Simulation summary

When Ni is calculated with PBEsol, the elastic constant C$_{12}$ is 185.7 GPa, the elastic constant C$_{44}$ is 153.0 GPa and the maximum local spin moment is 0.708 Bohr magnetons. Measurements on it find a C12 of 147.3 GPa (single crystal, 293 K, adiabatic), a C44 of 118.5 GPa (single crystal, magnetically saturated) and an ordered moment of 0.6 μB (fcc, for Ni, 0 K, neutron diffraction).

When β-Co is calculated with PBEsol, the elastic constant C$_{12}$ is 191.7 GPa, the elastic constant C$_{44}$ is 165.8 GPa, the maximum local spin moment is 1.707 Bohr magnetons, the ν$_{H}$ is 0.288, the polycrystalline longitudinal sound velocity is 6.496 km/s and the polycrystalline transverse sound velocity is 3.543 km/s. As measured, it has a C12 of 160 GPa (298 K), a C44 of 92 GPa (298 K) and a Poisson's ratio of 0.337 (β (fcc), 298 K). As measured, Co (P63/mmc) has a longitudinal speed of sound of 5.88 km/s (293 K) and a transverse speed of sound of 3000 m/s. As measured, Co (cubic close-packed (fcc), nanocrystalline, Fm-3m) has an ordered moment of 1.8 μB (film, 21.6 nm, for Co, 300 K, SQUID magnetometry).

When α-Fe is calculated with PBE, the elastic constant C$_{12}$ is 147.7 GPa, the elastic constant C$_{44}$ is 104.7 GPa, the maximum local spin moment is 2.216 Bohr magnetons, the ν$_{H}$ is 0.303, the polycrystalline longitudinal sound velocity is 6.123 km/s and the polycrystalline transverse sound velocity is 3.253 km/s. In experiments on Fe (Im-3m), the C12 is 135 GPa (α, single crystal, 298 K), the C44 is 116 GPa (bcc, 250 K), the ordered moment is 2.18 μB (for Fe, net of 3d and 4s parts, neutron diffraction), the Poisson's ratio is 0.28 (α, 293 K), the longitudinal speed of sound is 5957 m/s (293 K, soft iron) and the transverse speed of sound is 3.24 km/s (polycrystal, 295 K).